We ran DFT-HSE06 on AgAlTe2 (I-42d) and found that its volume is 30.8 Å³ per atom. In the lab, it shows a volume of 29.31 Å³/atom (diffraction).
When orthorhombic dysprosium cobalt germanide Dy3Co6Ge5 (Immm) is calculated with r2SCAN+DMFT at 600 K with a fixed double counting, paramagnetic (remark: 4f levels left out; 4f moments left out), the paramagnet's gap by DMFT is 0.0 eV, the mass enhancement by DMFT is 1.49, the instantaneous local moment by DMFT is 1.469 μB and the lasting local moment by DMFT is 0.43 μB.
When zinc-blende MgSe (F-43m) is calculated with AFQMC on cohesion (against r2SCAN+rVV10), the correction by AFQMC to the cohesive energy is -0.12 eV per atom.
We ran r2SCAN+rVV10 on Rb2Mg2S3 (C2/m) and found that its net moment is 0.00 μB per atom.